First-principles data

In experiments on HfN (Fm-3m), a = 4.5 Å (NaCl type) and the density is 13840 kg/m³.
Task: estimate the PBE result for rock-salt hafnium nitride (Fm$\bar{3}$m, no. 225).
Answer: lattice parameter a 4.549 Å, mass density 13.59 g/cc, mean nearest-neighbour distance 2.274 Å and shortest Hf nearest-neighbor distance 2.274 Å

Q: What does PBE give for SrSnS3 (Pnma)?
A: The electron effective mass m* is 0.66 m₀.

Measurements on GaSe (phase not stated) find a hole mass of 0.5 m_e (density-of-states, approximate value, p-type, Hall constant).
Q: What does PBE+D3(BJ) give for gamma-GaSe (R3m) (+2% biaxial strain in the (0001) plane)?
A: The hole effective mass m$_{h}$* harmonically averaged over directions is 0.119 m₀, the strain energy per atom is 5.984 meV per atom and the mean in-plane stress (negative in compression) is 2.007 GPa.

Q: What does SevenNet-l3i5 (machine-learned potential) give for InSc$_{4}$YN$_{6}$ (C2, no. 5)?
A: The atomic volume is 12.4 A^3/atom.

As measured, AgCl (Fm-3m) has a band gap of 3.25 eV (rock salt, indirect).
Task: estimate the PBE result for rock-salt silver chloride (Fm$\bar{3}$m, no. 225).
Answer: calculated band gap 0.91 eV

Task: estimate the PBEsol result for Re$_{3}$Al (Fm$\bar{3}$m, no. 225).
Answer: bulk modulus 321 GPa

Q: What does PBEsol give for Cr2WMoN4 (P3m1) (remark: doubtful)?
A: The lattice parameter a is 2.771 Å, the c-axis length is 21.53 Å, the mass density is 10.20 g/cc and the mean nearest-neighbour distance is 2.063 Å.

Q: What does rev-vdW-DF2 give for chromia (Cr$_{2}$O$_{3}$) (R$\bar{3}$c, no. 167) (P = 5 GPa)?
A: The net magnetization is 0.00 μB per atom.

As measured, unstrained Bi3Ba4 (I-43d) has a volume of 41.94 Å³/atom (diffraction).
Q: What does PBEsol give for Bi$_{3}$Ba$_{4}$ (I$\bar{4}$3d, no. 220) (+1.5% (111) biaxial strain)?
A: The atomic volume is 41.8 A^3/atom.

Q: What does PBE+U give for Mn$_{2}$V$_{8}$O$_{15}$F$_{5}$ (Amm2, no. 38)?
A: The maximum spin magnetic moment on a single atom is 4.280 μ_B.

Q: What does PBEsol give for B2 ruthenium aluminide (Pm$\bar{3}$m, no. 221) (remark: without LO-TO splitting)?
A: The highest-frequency Γ mode without LO–TO splitting is 324 cm⁻¹.

Q: What does GLLB-SC give for ordered Zn$_{0.5}$Cd$_{0.5}$Te (P3m1, no. 156) (ε_[11$\bar{2}$0] = -1.5%, uniaxial)?
A: The calculated band gap is 1.16 eV.

Task: estimate the SCAN result for Zr$_{2}$HfBa$_{3}$O$_{9}$ (P4/mmm, no. 123).
Answer: calculated direct gap E$_{g}$,dir 3.988 eV

Experimentally, unstrained GaP (zinc blende, F-43m) has a highest zone-centre phonon of 367 cm⁻¹ (Raman spectroscopy).
Task: estimate the PBEsol result for wurtzite gallium phosphide (P6$_{3}$mc, no. 186) (+5.4% shear, axes [0001] and [11$\bar{2}$0]) (remark: without LO-TO splitting).
Answer: highest-frequency Γ mode without LO–TO splitting 365 cm⁻¹

Task: estimate the r2SCAN result for PbSnGe$_{2}$ (Pmn2$_{1}$, no. 31) (-2% (001) biaxial strain).
Answer: near-Fermi-level density of states (DOS, window half-width ≈ 0.2 eV) 0.076 states/eV per atom, strain energy per atom 6.604 meV per atom and mean in-plane stress (negative in compression) -1.669 GPa

Task: estimate the PBE result for PdCdLi$_{2}$ (Fm$\bar{3}$m, no. 225).
Answer: lowest zone-centre optic mode frequency (negative when imaginary) 100.1 cm⁻¹

Task: estimate the r2SCAN+SOC result for PbGe$_{7}$ (Pmm2, no. 25) (remark: doubtful: it includes the strain energy of another functional's geometry).
Answer: ΔE$_{f}$ 0.11 eV/atom

Task: estimate the PBE result for niobium nitride (NbN) (P6$_{3}$mc, no. 186) (remark: doubtful: it includes the strain energy of another functional's geometry).
Answer: ΔE relative to the B1 phase 201.9 meV per atom

Task: estimate the LAK result for Pb3Si (R3m) (on the lattice of Sn3Si).
Answer: near-Fermi-level density of states (DOS, window half-width ≈ 0.2 eV) 0.210 states/eV per atom

Task: estimate the PBEsol result for Rb$_{2}$TeBrF$_{6}$ (Fm$\bar{3}$m, no. 225) (same cell size and shape as Cs$_{2}$TeBrF$_{6}$).
Answer: near-Fermi-level density of states (DOS, window half-width ≈ 0.2 eV) 0.403 states/eV per atom

Q: What does r2SCAN give for Li3Ag (I4/mmm)?
A: The ΔE$_{f}$ is -0.12 eV/atom.

Q: What does PBE give for La6Co6As17 (I-43m)?
A: The ΔE$_{f}$ is -0.69 eV/atom.

Q: What does r2SCAN+rVV10 give for NiIn3 (Immm) (remark: doubtful: it includes the strain energy of another functional's geometry)?
A: The ΔE$_{f}$ is -0.08 eV/atom.

Task: estimate the PBE result for a 2D form of niobium diselenide (NbSe$_{2}$).
Answer: WF 5.52 eV

Q: What does PBEsol give for Ti$_{4}$ZrHfN$_{6}$ (C2/m, no. 12) (ε_[001] = +2.4%, uniaxial)?
A: The near-Fermi-level density of states (DOS, window half-width ≈ 0.4 eV) is 0.376 states/eV per atom, the strain energy per atom is 7.260 meV per atom and the σ$_{uniaxial}$ (tensile > 0) is 9.476 GPa.

Task: estimate the HSE06 result for cubic perovskite cesium lead bromide.
Answer: calculated direct gap E$_{g}$,dir 2.116 eV

Q: What does PBE give for δ-tungsten mononitride?
A: The near-Fermi-level density of states (DOS, window half-width ≈ 0.2 eV) is 0.493 states/eV per atom and the ⟨v$_{F}$⟩ is 7.311 10⁵ m/s.

In the lab, MgSiAs2 (I-42d) shows a band gap of 1.83 eV.
Task: estimate the PBE result for chalcopyrite magnesium silicon arsenide (I$\bar{4}$2d, no. 122).
Answer: calculated band gap 1.26 eV

Q: What does PBEsol give for ordered Ba$_{0.5}$Sr$_{0.5}$Zr$_{0.5}$Ti$_{0.5}$O$_{3}$ (F$\bar{4}$3m, no. 216)?
A: The electron effective mass m* is 0.57 m₀.

Q: What does r2SCAN give for SnSi$_{11}$ (R3, no. 146)?
A: The ΔE$_{f}$ is 0.06 eV/atom.

Task: estimate the r2SCAN result for TaK$_{2}$SbO$_{6}$ (P4/mmm, no. 123) (ε_[110] = +1%, uniaxial).
Answer: atomic volume 12.7 A^3/atom

Task: estimate the PET-OMat-S (machine-learned potential) result for Li2VO3 (Cc) (remark: without LO-TO splitting).
Answer: highest-frequency Γ mode without LO–TO splitting 693 cm⁻¹